| Formula | Symmetry | System | Theory | Remark | Result | experiment |
|---|---|---|---|---|---|---|
| Ca2BaAs2 | P-3m1 | - | DFT (LDA) | - | formation energy per atom -1.21 eV atom⁻¹ | - |
| Ru2CaSrO6 | I-42m | (001)-plane biaxial strain: +1% | SevenNet-l3i5 (machine-learned potential) | - | mean atomic volume 12.3 A^3/atom | - |
| PtIrSi2 | Pmn21 | - | DFT (PBE) | - | density of states at the Fermi energy 0.131 states/eV per atom | - |
| Ba2ZnN2 | I4/mmm | -3% biaxial strain in the (100) plane, other dimensions held | MACE-MPA-0 (machine-learned potential) | - | energy difference ΔE with respect to the unstrained lattice 18.57 meV/atom; mean in-plane stress σ∥ (positive = tensile) -4.654 GPa | - |
| La2MgO4 | I4/mmm | - | DFT (PBE) | - | computed smallest valence-to-conduction band gap at the same k-point 2.587 eV | - |
| high quartz (silica) | - | - | DFT (r2SCAN) | doubtful: it includes the strain energy of another functional's geometry | energy difference ΔE with respect to the C2/c phase 6.39 meV/atom | - |
| ordered HgS0.5Se0.5 | P3m1 | - | rev-vdW-DF2 | - | computed band-gap energy 0.00 eV | - |
| Ni3Sn2Bi2 | C2/m | -3% biaxial strain in the (010) plane, other dimensions held | DFT (PBEsol) | - | electronic DOS in a window of about ±0.2 eV centered on the Fermi energy 0.403 states/eV per atom; energy difference ΔE with respect to the unstrained lattice 24.86 meV/atom; mean in-plane stress σ∥ (positive = tensile) -7.702 GPa | - |
| Co2Ge (dicobalt germanide) | Pnma | -0.75% strain applied along the [100] axis | PET-OMat-S (machine-learned potential) | - | mean atomic volume 11.5 A^3/atom | - |
| MgTe | P63mc | - | DFT (PBEsol) | without LO-TO splitting | ω_max(Γ) 276 cm⁻¹ | - |
| ordered Ba0.5Ca0.5O | P4/mmm | - | MACE-MPA-0 (machine-learned potential) | - | mean atomic volume 18.4 A^3/atom | - |
| K2ClBr | R-3m | -1.5% uniaxial strain along [11-20] | vdW-DF-cx | - | lowest optical-branch frequency at the BZ center (negative for an imaginary mode) 88.04 cm⁻¹ | - |
| Mg2NaKAs2 | P4mm | +3% biaxial (100) strain at constant perpendicular cell length | DFT (PBE) | - | hole eff. mass (directional harmonic avg.) 0.263 m₀; energy difference ΔE with respect to the unstrained lattice 8.687 meV/atom; mean in-plane stress σ∥ (positive = tensile) 1.691 GPa | - |
| Ti2CSn MAX phase | P63/mmc | +0.75% shear strain between [11-20] and [1-100] | DFT (r2SCAN) | - | computed band-gap energy 0.00 eV | - |
| ordered Al0.5Ga1.5O3 | R3 | (0001)-plane biaxial strain: +2% | HSE06@PBE | - | computed smallest valence-to-conduction band gap at the same k-point 4.338 eV | Al0.5Ga1.5O3 (alloy, monoclinic beta, C2/m): band gap = 5.15 eV (film, XPS energy loss onset) |
| MgCu2SiO4 | P-3m1 | - | DFT (PBEsol) | - | formation energy per atom -1.38 eV atom⁻¹ | - |
| PbSrRb2Br6 | P21/c | -3.6% [100] uniaxial strain, lateral dimensions fixed | DFT (PBE) | - | average nearest-neighbor distance 3.104 angstrom; shortest Rb–neighbor distance in the first coordination shell 3.405 angstrom; longest Rb–neighbour distance in the first coordination sphere 4.102 angstrom | - |
| Hf3SSe3Te2 | - | sheet | hybrid DFT (HSE06) | - | computed band-gap energy 0.68 eV | - |
| SnSi2 | C2/m | - | DFT (PBE) | - | electronic DOS in a window of about ±0.4 eV centered on the Fermi energy 0.150 states/eV per atom | - |
| SnZrPb2O6 | P4/mmm | - | DFT (PBEsol) | - | electron effective mass 0.26 m₀ | - |
| Co3Th | R-3m | - | DFT (PBEsol) | - | mean atomic volume 14.1 A^3/atom | - |
| HgSiNP | P-6m2 | - | rev-vdW-DF2 | - | formation energy per atom 1.18 eV atom⁻¹ | - |
| GeSb2Se2Te2 | R-3m | (0001)-plane biaxial strain: +1.5% | PET-OMat-S (machine-learned potential) | - | energy difference ΔE with respect to the unstrained lattice 2.842 meV/atom; mean in-plane stress σ∥ (positive = tensile) 0.950 GPa | - |
| yavapaiite-type MoBaP2O8 | - | (001)-plane biaxial strain: +1% | DFT (PBEsol) | doubtful | electronic DOS in a window of about ±0.4 eV centered on the Fermi energy 0.239 states/eV per atom; degree of spin polarisation around EF 99.03 % | - |
| Sc2Ca2CAs2 | P-6m2 | - | SevenNet-l3i5 (machine-learned potential) | - | mean atomic volume 23.1 A^3/atom | - |
| Li2NaF3 | I4/mmm | - | DFT (PBEsol) | doubtful | hole eff. mass (directional harmonic avg.) 2.271 m₀ | - |
| Ge3Si3N8 | C2 | +2.4% biaxial strain in the (010) plane | DFT (PBE) | - | unit-cell edge length a 9.657 angstrom; lattice parameter b 6.524 angstrom; unit cell dimension c 6.779 angstrom; density ρ 4.510 g/cc; average nearest-neighbor distance 1.785 angstrom; shortest Ge–neighbor distance in the first coordination shell 1.857 angstrom | - |
| cuprite-type silver oxide | - | -1.5% biaxial (001) strain at constant perpendicular cell length | DFT (PBEsol) | - | average nearest-neighbor distance 2.017 angstrom; shortest O–neighbor distance in the first coordination shell 2.017 angstrom; longest O–neighbour distance in the first coordination sphere 2.017 angstrom | - |
| AgMo | Cmmm | (100)-plane biaxial strain: -2.4% | DFT (PBE) | doubtful | energy difference ΔE with respect to the unstrained lattice 2.746 meV/atom | - |
| Zn3Mn | P4/mmm | - | DFT (LDA) | - | mean atomic volume 12.6 A^3/atom | Zn3Mn (Pm-3m): volume = 14.38 Å³/atom (diffraction) |
| rock-salt mercury telluride | Fm-3m | - | DFT (PBE) | - | formation energy per atom -0.05 eV atom⁻¹ | HgTe (F-43m): formation enthalpy = -33.89 kJ/mol |
| Nb5P6 | P63/mcm | (0001)-plane biaxial strain: +1.5% | DFT (PBEsol) | - | strain perpendicular to the (0001) plane -1.274 % | - |